Calculated properties

When Li₂ZnGeTe₄ in I4̄2m, No. 121 is calculated with DFT-r2SCAN, the softest optical mode frequency at q = 0 (negative if unstable) is 52.11 1/cm.
We ran DFT (LDA) on HfTiO₄ (hafnium titanate) in I4₁/amd, No. 141 and found that its theoretical band-gap energy is 3.68 eV. Experiment gives HfTiO4 (orthorhombic, Pbcn) an optical gap of 3.42 eV (film, as deposited, indirect allowed transition, XPS Hf:Ti 0.48:0.52, optical absorption).
We ran DFT-HSE06 on MgCdSTe in R3m, No. 160 and found that its E_f is -0.94 eV atom⁻¹.
We ran PET-OMat-S (machine-learned potential) on La2O2Te in I4/mmm (+1.5% uniaxial strain along [110]) and found that its V/N is 22.8 Å³ per atom. In the lab, unstrained La2O2Te (I4/mmm) shows a volume of 22.13 Å³/atom (diffraction).
We ran TM on ScNb2Zn6 in P6/mmm and found that its E_f is -0.16 eV atom⁻¹.
When Ba₂SnGe in Amm2, No. 38 (+0.75% biaxial strain parallel to (001)) is calculated with MACE-MPA-0 (machine-learned potential), the softest optical mode frequency at q = 0 (negative if unstable) is 58.67 1/cm.
We ran r2SCAN+rVV10 on L12 VPd₃ (remark: not the ground state; doubtful) and found that its net magnetization is 0.33 μB/atom.
When BaS₂ (barium disulfide) in I4/mcm, No. 140 is calculated with DFT-PBEsol, the theoretical lowest direct band-gap energy E_dir is 1.570 eV.
When La3In2Ga in P-3m1 (+1.5% uniaxial strain along [11-20]) is calculated with DFT-r2SCAN, the average DOS within approximately ±0.2 eV of the Fermi level is 0.501 states/eV per atom, the strain energy per atom is 1.292 meV atom⁻¹ and the uniaxial stress (tension positive) is 0.887 GPa.
When AgZn₂InSe₄ in I4̄2m, No. 121 (-4.5% biaxial (001) strain at constant perpendicular cell length) is calculated with DFT-PBEsol, the theoretical band-gap energy is 0.56 eV.
We ran DFT-HSE06 on Zr₃FeRh₂ in P4/mmm, No. 123 (remark: doubtful) and found that its softest optical mode frequency at q = 0 (negative if unstable) is 42.29 1/cm.
We ran r2SCAN+D4 on AgMgZnGaS₄ in I4̄, No. 82 and found that its hole conductivity effective mass (directional harmonic mean) is 0.733 m_e, its highest zone-center phonon frequency of the computed cell is 362.5 1/cm and its formation energy referenced to the I4̄2m phases of AgZn₂GaS₄ and AgMg₂GaS₄ is 0.447 meV atom⁻¹.